Within PBE+D3(BJ), Li2Mg2NP (R3m, no. 160) is found to have a hole conductivity effective mass (directional harmonic mean) of 0.333 mₑ. Fe3Co2Pd (Cmmm, no. 65) (in the unit cell of Fe3Co2Ni) was studied in PBEsol, where its calculated band gap equals 0.00 eV. Sn2GeSiO8 (I-4, no. 82) was studied in rigid-ion Morse (force field), where its lowest zone-center optical phonon frequency (negative if imaginary) equals 44.79 1/cm. Within revPBE, InSn (Pm-3m, no. 221) is found to have an electronic DOS in a window of about ±0.2 eV centered on the Fermi energy of 0.555 states/eV per atom and an average band velocity magnitude at E_F of 12.49 10⁵ m/s. Within LDA, trigonal Se (P3121) (+3% biaxial strain in the (0001) plane) (remark: doubtful: it relaxed to a cell whose proportions differ from the given one's by over 8%) is found to have a hole conductivity effective mass (directional harmonic mean) of 0.218 mₑ, an elastic strain energy of 4.917 meV/atom and a direction-averaged in-plane stress σ_ip (positive for tension) of 1.083 GPa. Measurements on unstrained Se (trigonal, P3121) find a hole mass of 1.4 m_e (density-of-states). Within MACE-MPA-0 (machine-learned potential), FeAlO3 (R32, no. 155) (remark: not the ground state) is found to have an incompressibility of 156 GPa. Pt2Ni2GeSi3 (Pm, no. 6) (-2% isotropic strain within the (010) plane) was studied in PBE, where its cell volume per atom equals 14.0 Å3/atom. hexagonal WSi2 (P6222) was studied in PBE (remark: doubtful: it includes the strain energy of another functional's geometry), where its relative energy E_rel vs. the MoSi2-type polymorph equals 69.71 meV/atom. Within WC, PtSb (P63/mmc, no. 194) (input structure: wurtzite (B4)) (remark: doubtful: it includes the strain energy of another functional's geometry) is found to have a relative energy E_rel (reference: P63/mmc structure) of 270.4 meV/atom. Within PBE, Fe2PtNi5 (Pmmm, no. 47) (-2% isotropic strain within the (001) plane) is found to have a largest Ni–ligand distance in the first coordination shell of 2.615 Å and an out-of-plane strain ε_⊥ for the (001) orientation of 2.270 %. A sheet of InS (+0.8% uniaxial strain in its plane, at right angles to a shortest lattice vector) was studied in PBE, where its mean nearest-neighbor separation equals 2.548 Å, its thickness between the outermost atoms equals 5.168 Å, its minimum distance from S to its nearest neighbors equals 2.548 Å, its largest S–ligand distance in the first coordination shell equals 2.552 Å and its in-plane transverse strain equals -0.222 %. HfZrAlN3 (P3m1, no. 156) was studied in MACE-MPA-0 (machine-learned potential), where its formation energy from the elements equals -1.47 eV/atom. CePd2Si2 (I4/mmm) (-1.6% biaxial strain in the (001) plane) was studied in PBEsol, where its lattice parameter a equals 4.066 Å, its c lattice constant equals 10.16 Å, its mass density equals 8.088 g cm⁻³, its mean nearest-neighbor separation equals 2.536 Å, its minimum distance from Si to its nearest neighbors equals 2.335 Å and its largest Si–ligand distance in the first coordination shell equals 2.453 Å. As measured, unstrained CePd2Si2 (I4/mmm) has a = 4.239, c = 9.889 Å (293 K, neutron powder diffraction). Within rev-vdW-DF2, MoReSe3Te (P3m1, no. 156) (at 3 gigapascals) is found to have an electronic DOS in a window of about ±0.2 eV centered on the Fermi energy of 0.574 states/eV per atom, a near-E_F spin polarization of 8.72 % and a maximum spin magnetic moment on a single atom of 0.345 Bohr magnetons. Within PBE, SnPbGe2Si16 (Pm) (+4.5% biaxial strain in the (001) plane) is found to have a lattice parameter a of 7.138 Å, a b-axis length of 4.183 Å, a c lattice constant of 16.17 Å, a mass density of 3.200 g cm⁻³, a mean nearest-neighbor separation of 2.413 Å and a minimum distance from Ge to its nearest neighbors of 2.434 Å. NiFe (P-6m2, no. 187) was studied in PBEsol, where its formation energy from the elements equals 0.02 eV/atom.